Simulation summary

GGA-PBEsol predicts that CoCuRh₄O₈ in F-43m (under uniaxial strain of -0.75% in the [001] direction) has a volume per atom of 11 Å³/atom. SevenNet-l3i5 (machine-learned potential) gives CrGe₂S₃ in Immm (under uniaxial strain of +2.4% in the [001] direction) (remark: doubtful: it relaxed to a cell whose proportions differ from the given one's by over 8%) a volume per atom of 19 Å³/atom. SevenNet-0 (machine-learned potential) predicts that Sn2SiGeO8 in Cmmm (at 4 GPa) has a volume per atom of 10 Å³/atom. MACE-MPA-0 (machine-learned potential) gives In₄Al₂P₃Sb₃ in P3m1 (under uniaxial strain of +1.5% in the [0001] direction) a volume per atom of 29 Å³/atom. DFT-LDA gives NbMo in Cmm2 a volume per atom of 16 Å³/atom. GGA-PBE gives NdMn₅In in C2/m a volume per atom of 16 Å³/atom. PBE+D3(BJ) gives Zn2SbBr in P3m1 (+1% uniaxial strain along [1-100]) a volume per atom of 29 Å³/atom. PBE+D3(BJ) gives ScVSe₂Te₂ in P-6m2 a volume per atom of 24 Å³/atom. GGA-PBE gives ordered Hf₀.₂₅Zr₀.₇₅O₂ in C2/c a volume per atom of 12 Å³/atom. GGA-PBEsol predicts that ordered Zr₀.₅Ti₀.₅N in P-6m2 (ε_biax = -1.5% in the (0001) plane) has a volume per atom of 10 Å³/atom. PBE+D3(BJ) gives rhombohedral tungsten disulphide (under uniaxial strain of -1.6% in the [11-20] direction) a volume per atom of 17 Å³/atom. As measured, unstrained WS2 (R3m) has a volume of 17.74 Å³/atom (diffraction). AM05 predicts that MoCo2B4 in Immm (+3% biaxial strain in the (010) plane) has a volume per atom of 8 Å³/atom. In experiments on unstrained MoCo2B4 (Immm), the volume is 8.34 Å³/atom (diffraction). PET-MAD-S 1.6 (machine-learned potential) gives WSiC2 in P3m1 a volume per atom of 11 Å³/atom. MACE-MPA-0 (machine-learned potential) predicts that YScNb2O8 in P1 (-0.5% uniaxial strain along [010]) has a volume per atom of 12 Å³/atom. DFT-LDA predicts that tetragonal zirconium dioxide has a volume per atom of 11 Å³/atom. Measurements on it find a volume of 11.13 Å³/atom (diffraction). PET-OMAD-S (machine-learned potential) gives ordered Ta₀.₄Nb₀.₆C in Immm (under uniaxial strain of +0.75% in the [100] direction) a volume per atom of 11 Å³/atom. MACE-MPA-0 (machine-learned potential) predicts that rock-salt lead(II) selenide in Fm-3m (ε_biax = -1% in the (111) plane) has a volume per atom of 30 Å³/atom. As measured, unstrained PbSe (Fm-3m) has a volume of 28.45 Å³/atom (120 K, diffraction). DFT-LDA gives ordered Si₀.₅Sn₀.₅ in C2/m a volume per atom of 26 Å³/atom. r2SCAN meta-GGA gives silicon diselenide in P4₂/mnm a volume per atom of 22 Å³/atom. In the lab, SiSe2 (Ibam) shows a volume of 28.28 Å³/atom (diffraction). GGA-PBEsol gives In₂GaPAs₂ in Immm (under an applied pressure of 2 GPa) a volume per atom of 20 Å³/atom. SevenNet-0 (machine-learned potential) gives K₂PbCuCl₆ in Fm-3m a volume per atom of 29 Å³/atom. r2SCAN+D3(BJ)-ATM gives Ta₅W₂C₇ in R-3m (under an applied pressure of 10 GPa) a volume per atom of 11 Å³/atom. r2SCAN meta-GGA gives TaGe in F-43m a volume per atom of 25 Å³/atom. GGA-PBEsol predicts that MgScSe2I in P2/m has a volume per atom of 27 Å³/atom.